DFT results

Y3Ni3Cd2N2 (No. 166), at the lattice parameters of Y3Ni3Zn2N2 by HSE06 hybrid DFT => density of states N(E) averaged over approximately E_F ± 0.4 eV 0.283 states/eV per atom
IrAg7 (Fm-3m) by HSE06 hybrid DFT => formation energy 0.2 eV/atom
FeCo2Pd5 (Cmmm) by HSE06 hybrid DFT => computed energy gap 0.0 eV
ZrSe3 (No. 63), -2% biaxial strain parallel to (010) by r2SCAN+D3(BJ) => distance from zirconium to the furthest atom in its first coordination sphere 2.836 Å, strain perpendicular to the (010) plane 0.944 %
KMg4Bi3 (P4/mmm) by DFT (PBEsol) => computed energy gap 0.3 eV
Cu2SnS2Te (No. 44) by r2SCAN meta-GGA => arithmetic mean of the Voigt and Reuss shear moduli 26.58 GPa, VRH-averaged elastic modulus E 70.05 GPa, Poisson's ratio (Hill) 0.318, longitudinal acoustic velocity (polycrystalline average) 4.308 km s⁻¹, polycrystalline transverse sound velocity 2.226 km s⁻¹, Debye temperature Θ_D from the average sound velocity 262.5 K
Mn3Fe3Co2Ni2 (P4mm) by SevenNet-l3i5 (machine-learned potential) => lowest zone-center optical phonon frequency (negative if imaginary) 60.40 cm⁻¹
C16H12Se2 (No. 4) by r2SCAN+D3(BJ)-ATM => volume per atom 11 A^3/atom
VFeIr2 (Pmmm) by SevenNet-0 (machine-learned potential) => lowest zone-center optical phonon frequency (negative if imaginary) 68.35 cm⁻¹
1T-TaTe2 (No. 164) by rVV10 => volume per atom 28 A^3/atom [observed: TaTe2 (C2/m): volume = 26.32 Å³/atom (diffraction)]
Sc2TiNbGe2 (No. 115), -1.5% biaxial strain parallel to (001) by r2SCAN meta-GGA => unit-cell parameter a 3.854 Å, unit cell dimension c 7.417 Å, mass per unit volume 5.667 g/cm^3, mean distance to the closest neighbouring atom 2.757 Å, shortest Sc–X distance (X in the first shell) 2.793 Å, distance from scandium to the furthest atom in its first coordination sphere 2.870 Å
Ta2W2Co (I4/mmm) by r2SCAN+rVV10 (remark: not the ground state) => magnetic moment per atom 0.4 Bohr magnetons per atom